DFT results

We ran HSEsol on the (001) surface of Cs2O (space group Pnnm) (10.5 Å film) and found that its calculated energy band gap is 1.23 eV. When Cs2O (R-3m) is measured, the band gap is 2.0 eV (n-type). When AlInGa₂O₆ (space group No. 8) is calculated with HSE06@PBE, the calculated energy band gap is 3.50 eV. We ran PBEsol+D3 on orthorhombic Ca₃NAs(0 0 1) (13.3 Å film) and found that its calculated energy band gap is 0.89 eV. When ordered Ge₀.₇Sn₀.₃ (space group No. 44) is calculated with r2SCAN+rVV10, the calculated energy band gap is 0.00 eV. We ran PBE0@PBE on a sheet of r-BN (space group R3m) (3 layers) and found that its calculated energy band gap is 6.26 eV. Experiment gives BN (R3m) an optical gap of 6.15 eV (film, 1 layer, 4 K, deep-UV reflectance contrast). We ran HSE06 on a sheet of SnO (space group Pmn21) (4 layers) and found that its calculated energy band gap is 2.45 eV. As measured, SnO (P4/nmm) has an optical gap of 4.2 eV (nanostructure, 1 layer, electron energy-loss onset). We ran PBE+D3(BJ) on a two-dimensional (2D) nanosheet of ordered SnSe₀.₇₅S₁.₂₅ (space group No. 8) (1 layer) and found that its calculated energy band gap is 1.00 eV. As measured, bulk SnSe0.75S1.25 (alloy, P-3m1) has an optical gap of 1.71 eV (300 K, piezoreflectance). When InGaAl₂P₃As (space group No. 6) is calculated with HSE06@PBE, the calculated energy band gap is 1.89 eV. When ordered Ge₀.₈Si₀.₂(0 0 1) (space group No. 12) (16.5 Å film, hydrogen-capped) is calculated with PBE, the calculated energy band gap is 0.82 eV. Experimentally, bulk Ge0.8Si0.2 (alloy, Fd-3m) has a band gap of 0.86 eV (single crystal). When Na3In2CoO6 (space group C2/m) is calculated with HSE06, the calculated energy band gap is 4.18 eV. We ran GLLB-SC on ordered Si₀.₅Ge₀.₅ (space group No. 44) and found that its calculated energy band gap is 0.93 eV. In experiments on Si0.5Ge0.5 (alloy, amorphous), the optical gap is 1.43 eV (film, hydrogenated a-Si,Ge:H, about 50 at.% Ge, magnetron sputtered, Tauc plot). We ran r²SCAN on cuprite copper(I) oxide(1 1 1) (9.8 Å film) and found that its calculated energy band gap is 0.72 eV. Experimentally, bulk Cu2O (cuprite, Pn-3m) has a band gap of 2.2 eV.